DFT results

According to r2SCAN+D4, BiTeBr in P6₃mc has a magnetization M of 0.00 μB per atom.
According to r2SCAN+U, BaV₂O₅F in P1 (remark: the magnetic order is undecided) has a max. atomic moment of 0.69 μB, a volume magnetization μ0M of 0.08 T and a magnetic energy difference ΔE = E_other − EFM (lowest-energy other order) of 0.0 meV per magnetic atom.
According to r2SCAN, NaB2F7 in C2 has a clamped-ion permittivity ε∞ computed with the r2SCAN functional of 1.63.
At the r2SCAN level, EuSiF₆ in R3̄m shows a formation energy from the elements of -3.75 eV atom⁻¹.
According to r2SCAN, CaCoF₆ in R3̄ has a computed band-gap energy of 0.91 eV.
At the DD-RSH-CAM with spin-orbit coupling level, Cs₂SbBrCl₄ in Cm shows a computed energy by which the lowest direct gap exceeds the band gap with the DD-RSH-CAM functional of 0.33 eV.
At the r2SCAN level, HgIn2Se4 in I-4 shows a magnetization M of 0.00 μB per atom.
At the r2SCAN+U+rVV10 level, WTcCl₇ in C2/m shows a volume of 24.2 A^3/atom.
At the HSE06 level, ScTaO₄ in F4̄3m shows a computed band-gap energy of 6.30 eV.
At the PBE level, HfOsB in Pnma shows a volume of 13.5 A^3/atom.
At the r2SCAN level, LiCa2YO4 in Fmm2 shows a crystallographic density Dx of 3.78 g/cc, an energy relative to competing phases of 37 meV/atom and an atomization energy per atom of 5.81 eV atom⁻¹.
According to r2SCAN, SrNiRuB₂ in P4/nmm (remark: the magnetic order is undecided) has a magnetization M of 0.05 μB per atom.
At the PBE level, Gd2MgGe2 in P4/mbm shows a max. atomic moment of 7.01 μB, a volume magnetization μ0M of 0.00 T, an abs((N_↑ − N_↓)/(N_↑ + N_↓)) at EF of 0.0 % and a magnetic energy difference ΔE = E_other − EFM (lowest-energy other order) of -9 meV per magnetic atom.
According to PBE, La2ScAlS6 in Pmc21 (no spin) has a crystallographic density Dx of 4.30 g/cc and an atomization energy per atom of 5.28 eV atom⁻¹.
At the r2SCAN level, NaLu2O2N in P-3m1 shows a formation energy from the elements of -2.73 eV atom⁻¹.
At the r2SCAN level, NiCrO4 in Cmcm shows a compression modulus of 88 GPa.
According to HSE06, Ra2SbSe in C2/m has a computed minimum direct band gap of 0.64 eV.
At the PBE level, Rb₂LuBr₄Cl in P4/mmm shows a computed minimum direct band gap of 4.05 eV.
At the PBE level, ThSi2-type USi₂ shows a crystallographic density Dx of 9.02 g/cc, an atomization energy per atom of 5.47 eV atom⁻¹ and a DOS at EF of 1.20 per eV per atom. Experimentally, USi2 (I41/amd) has a density of 8.98 g/cm³ (body-centred tetragonal, theoretical density).
At the r2SCAN+rVV10 level, Hf₅Sn₂Te₄S₈ in C2/m shows a formation energy from the elements of -1.32 eV atom⁻¹.
According to DD-RSH-CAM with spin-orbit coupling, FrCs₃Cl₄ in Im3̄m has a computed energy by which the lowest direct gap exceeds the band gap with the DD-RSH-CAM functional of 0.00 eV.
According to r2SCAN, HfPtSi in Pnma has a modulus of rigidity (G) of 110 GPa and a Young's modulus of 281 GPa.
According to r2SCAN, CoPd₃ in P6₃/mmc has a formation energy from the elements of 0.03 eV atom⁻¹.
At the PBE level, BaCrTeSe in P21/m shows a max. atomic moment of 3.16 μB, a volume magnetization μ0M of 0.00 T and a magnetic energy difference ΔE = E_other − EFM (lowest-energy other order) of -213 meV per magnetic atom.
According to HSE06, BaAg2ZrS4 in I222 has a computed minimum direct band gap of 1.97 eV.
According to r2SCAN+rVV10, Cu₁₃Ti₅Te₁₁Se₅ in P1 has a volume of 23.4 A^3/atom.
According to HSE06, LaRh(BO₃)₂ in R3̄ has a computed minimum direct band gap of 4.00 eV.
According to r2SCAN, TlAu(NO₂)₂ in P1̄ has a formation energy from the elements of -0.29 eV atom⁻¹.
At the r2SCAN level, CaIr₃Si₂ in Imma shows a crystallographic density Dx of 11.59 g/cc, an atomization energy per atom of 6.35 eV atom⁻¹ and a DOS at EF of 0.30 per eV per atom.
At the PBE level, α-Bi shows a crystallographic density Dx of 9.40 g/cc, an energy relative to competing phases of 0 meV/atom, an atomization energy per atom of 2.53 eV atom⁻¹ and a DOS at EF of 0.11 per eV per atom. When it is measured, the density is 9.8 g/cm³ (rhombohedral, 298 K) and the cohesive energy is 207 kJ/mol (atomisation energy).
At the r2SCAN level, Li₂PdPb in F4̄3m shows a magnetization M of 0.00 μB per atom.
According to rev-vdW-DF2, erniggliite (Tl₂SnAs₂S₆) has a volume of 25.7 A^3/atom. When it is measured, the volume is 25.17 Å³/atom (diffraction).